Simulation summary

formula & space group & system & measured & theory & remark & atomic volume [Å3/atom] \\
\hline
CrSi2-type tantalum digermanide & - & - & volume 15.79 Å³/atom (diffraction) & PET-MAD-S 1.6 (machine-learned potential) & - & 15.9 \\
PdNi7Si4 & P-3m1 & at 5 GPa & - & GFN1-xTB (tight binding) & - & 12.2 \\
orthorhombic GaAl$_4$P$_5$ & #44 & uniaxial [010] strain of -1% & - & r²SCAN & - & 20.4 \\
monoclinic silver plumbite & #15 & (001) plane strained biaxially by -3% & unstrained Ag2PbO2 (C2/c): volume 17.30 Å³/atom (diffraction) & r²SCAN & - & 17.2 \\
rock salt scandium(III) nitride & - & - & volume 11.39 Å³/atom (diffraction) & CHGNet 0.3.0 (machine-learned potential) & - & 11.6 \\
orthorhombic P$_2$Te$_3$ & #62 & (100) plane strained biaxially by -1% & - & PET-OMAD-S+D3(BJ) (machine-learned potential) & - & 23.4 \\
orthorhombic germanium(II) sulfide & - & - & volume 20.48 Å³/atom (diffraction) & optB88-vdW & - & 21.7 \\
thortveitite-type YPS & - & uniaxial [001] strain of +1% & unstrained Y2Si2O7 (C2/m): volume 12.92 Å³/atom (280 K, diffraction) & GGA-PBEsol & - & 13.0 \\
trigonal AuSbPBr & #156 & - & - & PBE+D3(BJ) & - & 25.3 \\
monoclinic Ni$_5$Au$_2$ & #12 & (001) plane strained biaxially by -3% & - & EAM (force field) & - & 12.4 \\
ordered InSe$_{0.125}$S$_{0.125}$Te$_{0.75}$ & Cmm2, no. 35 & +1.5% uniaxial deformation along [010] & - & PET-OMat-S (machine-learned potential) & - & 32.8 \\
monoclinic Si$_2$CGe & #6 & - & - & GGA-PBEsol & - & 15.3 \\
orthorhombic HfPdSi$_4$ & #38 & external pressure of 4 GPa & - & GGA-PBE & - & 15.1 \\
AgIn5S8 & F-43m & - & - & GGA-PBEsol & - & 22.5 \\
MgSnO3 & R-3 & R-3 order with 38% unlike pairs & - & MACE-MPA-0 (machine-learned potential) & - & 11.7 \\
monoclinic YAl$_3$O$_6$ & #12 & (001) plane strained biaxially by -2.4% & - & GGA-PBE & - & 11.3 \\
monoclinic SnSSe & #11 & (100) plane strained biaxially by +0.8% & - & PBE+D3(BJ) & - & 24.2 \\
tetragonal HfZrGe$_2$S$_8$ & #89 & - & - & GGA-PBEsol & - & 18.7 \\
tetragonal Al$_4$P$_2$AsSb & #111 & uniaxial [110] strain of -1.2% & - & GFN1-xTB (tight binding) & - & 22.1 \\
orthorhombic HfTiSi$_4$ & #38 & (010) plane strained biaxially by -3.6% & - & GGA-PBE & - & 14.7 \\
cubic NaMgNdHg & #216 & - & - & r²SCAN & not the ground state & 27.7 \\
tetragonal trizinc diphosphide & - & - & volume 18.59 Å³/atom (diffraction) & PET-OMat-S (machine-learned potential) & - & 18.8 \\
rhombohedral MgHgSeTe & #160 & - & - & GGA-PBE & - & 31.9 \\
trigonal GeSSe & #156 & - & - & r²SCAN+D3(BJ) & - & 21.2 \\